Calculated properties

Crystal; Space group; Case; Theory; Remark; Result; experimental value
HfSnS3Se; P3m1, trigonal; -; rev-vdW-DF2; -; electron effective mass 0.43 m_e; -
rutile-type SiO2; -; external pressure of 9 GPa; HSE06 hybrid DFT; -; computed smallest direct gap 7.962 eV; SiO2 (P42/mnm) at ambient pressure: optical gap 8.75 eV (single crystal, 290 K, optical absorption threshold)
MgO; P4/nmm; -; DFT-LDA; without LO-TO splitting; highest zone-center phonon 681 cm-1; MgO (rocksalt, Fm-3m): highest zone-centre phonon 396 cm⁻¹ (single crystal, 300 K, infrared spectroscopic ellipsometry)
FeMn2Sn2; Pnma, orthorhombic; -; DFT (PBE); -; "lattice constant a 7.400 Å; lattice constant b 5.387 Å; lattice constant c 8.302 Å"; -
ScTaO4; Cmc2_1, orthorhombic; -; r2SCAN meta-GGA; doubtful: it includes the strain energy of another functional's geometry; formation energy -3.36 eV/atom; -
Mg6S3Se2Te; P4/mmm, tetragonal; -; DFT (PBE); -; hole mass (harmonic mean over directions) 0.488 m_e; -
Ge4SSe2Te; Pm; -; rev-vdW-DF2; -; volume 24.3 Å³/atom; -
Cu3VO4; I-42m; at 2 GPa; DFT (PBE); -; change in volume -1.627 %; -
LiMnVF6; P42nm; -; DFT (PBEsol); -; magnetic moment 0.78 μB/atom; -
Ta2NbSbO10; Amm2; -; DFT (PBE); -; volume 17.5 Å³/atom; -
Zr4CN3; Pm-3m, cubic; -; SCAN; -; density of states within about 0.2 eV of the Fermi level 0.292 states/eV per atom; -
CuInTe2; P4/mmm; -; DFT (PBEsol); -; "density of states within about 0.2 eV of the Fermi level 0.478 states/eV per atom; mean Fermi velocity 7.343 10⁵ m/s; energy relative to the P3m1 structure 136.3 meV/atom; shear modulus (Hill average) 30.93 GPa; Young's modulus (Hill average) 80.03 GPa"; CuInTe2 (chalcopyrite, I-42d): Young's modulus 64 GPa (ultrasound)
VMo3; Cmmm, orthorhombic; -; DFT (PBE); -; "density of states within about 0.2 eV of the Fermi level 0.554 states/eV per atom; mean Fermi velocity 6.003 10⁵ m/s"; -
Zr7NbN8; C2/m, monoclinic; -; DFT (PBEsol); -; formation energy -1.87 eV/atom; -
CoAuZn2; P4/mmm, tetragonal; -; PET-OMat-S (machine-learned potential); -; bulk modulus 132 GPa; -
Ge2Y2Te5; P-3m1, trigonal; -1.5% (0001) biaxial strain; HSE06@PBE; -; computed smallest direct gap 1.303 eV; -